Simulation summary

Formula & Space group & Functional & Remark & Result & experiment \\
\hline
UNBr (uranium nitride bromide) & P4/nmm & MGGAC & doubtful & density of states within about 0.2 eV of the Fermi energy 0.589 states/eV per atom; spin polarization around the Fermi energy 100 % & - \\
Sr$_2$Fe$_2$OS$_2$F$_2$ & I4/mmm & PBEsol & - & density of states within about 0.2 eV of the Fermi energy 0.522 states/eV per atom; spin polarization around the Fermi energy -27.41 %; largest on-site spin moment 2.889 μ_B & ordered moment 3.3 μB (for Fe, 12 K, neutron powder diffraction) \\
HfPdNiAl & P6$_3$mc & SOGGA & - & density of states within about 0.2 eV of the Fermi energy 0.587 states/eV per atom & - \\
Ti$_2$S$_3$ (titanium(III) sulfide) & R$\bar{3}$m & rVV10 & doubtful: it relaxed to a cell whose proportions differ from the given one's by over 8% & density of states within about 0.2 eV of the Fermi energy 0.579 states/eV per atom & - \\
Ga2AlNAs2 & P3m1 & SG4 & - & density of states within about 0.2 eV of the Fermi energy 0.100 states/eV per atom & - \\
NbV$_4$W & F$\bar{4}$3m & PBEsol+SOC & - & density of states within about 0.2 eV of the Fermi energy 0.562 states/eV per atom & - \\
LuIrSi$_3$ & I4mm & PBEsol & - & density of states within about 0.2 eV of the Fermi energy 0.264 states/eV per atom & - \\
Mg$_3$HgO$_4$ & Pmm2 & optB86b-vdW & - & density of states within about 0.2 eV of the Fermi energy 0.033 states/eV per atom & - \\
HfAl$_2$Mn$_3$ & P4/mmm & AM05 & - & density of states within about 0.2 eV of the Fermi energy 1.053 states/eV per atom; spin polarization around the Fermi energy -37.41 %; largest on-site spin moment 2.786 μ_B & - \\
CaSn2As & P4/mmm & PBEsol+D3(BJ) & - & density of states within about 0.2 eV of the Fermi energy 0.497 states/eV per atom & - \\
CaLa$_2$Cu & P4mm & HISS & - & density of states within about 0.2 eV of the Fermi energy 0.926 states/eV per atom; ⟨v$_F$⟩ 2.882 10⁵ m/s & - \\
Sr$_2$SnAgN & P4/mmm & r2SCAN+SOC & - & density of states within about 0.2 eV of the Fermi energy 0.522 states/eV per atom & - \\